{"formula": "AgScRb2F6", "sg": "I4/mmm", "xc": "r²SCAN", "lattice constant a [Å]": 6.238, "lattice constant c [Å]": 8.820}
{"formula": "IrMgGe", "sg": "P-62m", "case": "In_Ge (next to 3 Ir and 6 Mg), site fraction 1/9", "xc": "r²SCAN", "lattice constant a [Å]": 6.671, "lattice constant c [Å]": 3.769, "mean distance from the doped site to its 9 nearest neighbours [Å]": 2.776, "change in volume per atom [%]": 1.579}
{"formula": "Co2CaBP", "sg": "I4mm", "xc": "r²SCAN", "lattice constant a [Å]": 3.599, "lattice constant c [Å]": 10.37}
{"formula": "Pd4ZrMg3", "sg": "P4/mmm", "xc": "r²SCAN", "lattice constant a [Å]": 3.132, "lattice constant c [Å]": 13.37}
{"formula": "BPSe4", "sg": "I-4", "xc": "r²SCAN", "lattice constant a [Å]": 5.706, "lattice constant c [Å]": 8.535}
{"formula": "Rh7Ir2", "sg": "P-31m", "xc": "r²SCAN", "lattice constant a [Å]": 4.668, "lattice constant c [Å]": 6.590, "density [g/cm³]": 14.75, "mean distance to the nearest neighbour [Å]": 2.687, "shortest distance between two atoms [Å]": 2.686}
{"formula": "Y3IrO", "sg": "Cmcm", "xc": "r²SCAN", "lattice constant a [Å]": 3.730, "lattice constant b [Å]": 12.13, "lattice constant c [Å]": 8.987, "density [g/cm³]": 7.756, "mean distance to the nearest neighbour [Å]": 2.546, "shortest distance between two atoms [Å]": 2.375}
{"formula": "Al3Ga3P4As2", "sg": "Cm", "case": "Ge_Ga (site 3 of 3), site fraction 1/9", "xc": "r²SCAN", "lattice constant a [Å]": 14.53, "lattice constant b [Å]": 3.901, "lattice constant c [Å]": 9.351, "mean distance from the doped site to its 4 nearest neighbours [Å]": 2.450, "change in volume per atom [%]": 0.392}
{"formula": "Ba2Ag3Sn5", "sg": "C222", "case": "Y substituting for Ba, 1 in 6", "xc": "r²SCAN", "lattice constant a [Å]": 7.105, "lattice constant b [Å]": 7.302, "lattice constant c [Å]": 11.00, "mean distance from the doped site to its 17 nearest neighbours [Å]": 3.768, "change in volume per atom [%]": -1.137}
{"formula": "CaGeO3 wollastonite", "sg": "P-1", "case": "Au substituting for Ge (site 2 of 3), 1 in 6", "xc": "r²SCAN", "lattice constant a [Å]": 7.195, "lattice constant b [Å]": 7.451, "lattice constant c [Å]": 8.151, "mean distance from the doped site to its 4 nearest neighbours [Å]": 1.973, "change in volume per atom [%]": -1.893}
{"formula": "InZn12", "sg": "C2/m", "xc": "r²SCAN", "lattice constant a [Å]": 10.28, "lattice constant b [Å]": 8.926, "lattice constant c [Å]": 5.092}
{"formula": "MnCuSrGe2", "sg": "I-4m2", "xc": "PBEsol", "lattice constant a [Å]": 4.203, "lattice constant c [Å]": 10.44, "density [g/cm³]": 6.326, "mean distance to the nearest neighbour [Å]": 2.619, "shortest distance between two atoms [Å]": 2.460}
{"formula": "CrFeCo2", "sg": "I-4m2", "xc": "PBEsol", "remark": "doubtful", "lattice constant a [Å]": 3.462, "lattice constant c [Å]": 6.994, "density [g/cm³]": 8.943, "mean distance to the nearest neighbour [Å]": 2.448, "shortest distance between two atoms [Å]": 2.448}
{"formula": "hafnium triselenide (HfSe3)", "sg": "P21/m", "case": "Te_Se (site 2 of 3), site fraction 1/24", "xc": "r2SCAN+D3(BJ)", "lattice constant a [Å]": 5.406, "lattice constant b [Å]": 3.734, "lattice constant c [Å]": 9.521, "mean distance from the doped site to its nearest neighbour [Å]": 2.549, "change in volume per atom [%]": 1.051}
{"formula": "InSbSe2", "sg": "R-3m", "case": "P_Se, site fraction 1/14", "xc": "r²SCAN", "lattice constant a [Å]": 4.192, "lattice constant c [Å]": 21.05, "mean distance from the doped site to its 6 nearest neighbours [Å]": 2.877, "change in volume per atom [%]": -2.252}
{"formula": "RhY3Si3", "sg": "P-1", "case": "Pt_Rh, site fraction 1/4", "xc": "r²SCAN", "lattice constant a [Å]": 4.231, "lattice constant b [Å]": 5.687, "lattice constant c [Å]": 12.88, "mean distance from the doped site to its 4 nearest neighbours [Å]": 2.532, "change in volume per atom [%]": 0.085}
{"formula": "NiPd3Si4", "sg": "Pm", "case": "Ga_Si (site 2 of 4), site fraction 1/16", "xc": "r²SCAN", "lattice constant a [Å]": 5.517, "lattice constant b [Å]": 3.389, "lattice constant c [Å]": 6.044, "mean distance from the doped site to its 8 nearest neighbours [Å]": 2.602, "change in volume per atom [%]": 0.356}
{"formula": "ScKO2", "sg": "P63/mmc", "xc": "r²SCAN", "lattice constant a [Å]": 3.211, "lattice constant c [Å]": 12.21}
{"formula": "Ag2Mg13", "sg": "P-1", "case": "Cd_Ag, site fraction 1/6", "xc": "r²SCAN", "remark": "doubtful: the k-mesh, or the interpolation on it, may be too coarse", "lattice constant a [Å]": 5.704, "lattice constant b [Å]": 7.604, "lattice constant c [Å]": 8.394}
{"formula": "EuRbS2", "sg": "R-3m", "xc": "PBEsol", "lattice constant a [Å]": 4.127, "lattice constant c [Å]": 22.56, "density [g/cm³]": 4.513, "mean distance to the nearest neighbour [Å]": 2.925, "mean distance from S to its 3 nearest neighbours [Å]": 2.797, "experiment": "a = 4.126, c = 22.89 Å"}
{"formula": "SnRh3", "sg": "Pm-3m", "xc": "r²SCAN", "lattice constant a [Å]": 3.923, "density [g/cm³]": 11.75, "mean distance to the nearest neighbour [Å]": 2.774, "shortest distance between two atoms [Å]": 2.774}
{"formula": "Ruddlesden–Popper Sn2Ba3O7", "case": "vanadium incorporated on the Sn sublattice, site fraction 1/4", "xc": "r²SCAN", "lattice constant a [Å]": 4.121, "lattice constant c [Å]": 21.36, "mean distance from the doped site to its 6 nearest neighbours [Å]": 1.979, "change in volume per atom [%]": -2.227}
{"formula": "ordered AlP0.5Sb0.5", "sg": "R3m", "xc": "r²SCAN", "lattice constant a [Å]": 4.116, "lattice constant c [Å]": 40.54}
{"formula": "PdW31", "sg": "Fm-3m", "xc": "r²SCAN", "lattice constant a [Å]": 12.67}
{"formula": "Pd3InSn2", "sg": "Cmcm", "xc": "r²SCAN", "lattice constant a [Å]": 12.37, "lattice constant b [Å]": 7.017, "lattice constant c [Å]": 5.567, "density [g/cm³]": 9.229, "mean distance to the nearest neighbour [Å]": 2.731, "shortest distance between two atoms [Å]": 2.724}
{"formula": "Al3Ni4Hf", "sg": "P4/mmm", "xc": "r²SCAN", "lattice constant a [Å]": 4.162, "lattice constant c [Å]": 5.940}
{"formula": "Ti2HfBa3O9", "sg": "P-3m1", "case": "vanadium incorporated on the Ti sublattice, site fraction 1/4", "xc": "r²SCAN", "lattice constant a [Å]": 5.714, "lattice constant c [Å]": 7.014, "change in volume per atom [%]": -0.729}
{"formula": "NbTiHf2Si8", "sg": "Pm", "case": "Ta_Hf (site 1 of 2), site fraction 1/4", "xc": "r²SCAN", "lattice constant a [Å]": 7.165, "lattice constant b [Å]": 3.605, "lattice constant c [Å]": 7.283, "mean distance from the doped site to its 10 nearest neighbours [Å]": 2.742, "change in volume per atom [%]": -1.090}
{"formula": "hafnium tritelluride (HfTe3)", "sg": "P21/m", "xc": "r2SCAN+rVV10", "lattice constant a [Å]": 5.898, "lattice constant b [Å]": 3.900, "lattice constant c [Å]": 10.18, "experiment": "a = 5.88, b = 3.9, c = 10.063 Å (monoclinic ZrSe3-type, 295 K, powder XRD, on the paper's own axes)"}
{"formula": "Au2KPSe4", "sg": "I222", "xc": "r²SCAN", "lattice constant a [Å]": 6.448, "lattice constant b [Å]": 8.283, "lattice constant c [Å]": 8.544}
{"formula": "Al2SrGe2O8", "sg": "P-3", "xc": "HSE06", "lattice constant a [Å]": 5.316, "lattice constant c [Å]": 7.793, "density [g/cm³]": 3.611, "mean distance to the nearest neighbour [Å]": 1.795, "shortest distance between two atoms [Å]": 1.697}
{"formula": "monoclinic zirconium(IV) oxide", "case": "Pt_Zr, site fraction 1/8", "xc": "HSE06", "lattice constant a [Å]": 5.158, "lattice constant b [Å]": 5.134, "lattice constant c [Å]": 5.346, "mean distance from the doped site to its 7 nearest neighbours [Å]": 2.160, "change in volume per atom [%]": -0.514}